{"formula": "CoMoSi", "sg": "F-43m, no. 216", "xc": "DFT-LDA", "net magnetic moment μ [μB per atom]": 0.00}
{"formula": "RePt2Ni", "sg": "P4/mmm", "case": "on the lattice of FePt2Ni", "xc": "DFT (PBEsol)", "net magnetic moment μ [μB per atom]": 0.00}
{"formula": "ZnAuMn2", "sg": "P4/mmm, no. 123", "case": "under uniaxial strain of +1.5% in the [110] direction", "xc": "WC", "remark": "not the ground state", "net magnetic moment μ [μB per atom]": 1.91}
{"formula": "L10 CoPt", "sg": "P4/mmm", "xc": "DFT (PBE)", "net magnetic moment μ [μB per atom]": 1.10, "experimental value": "net moment = 1.2 μB/atom"}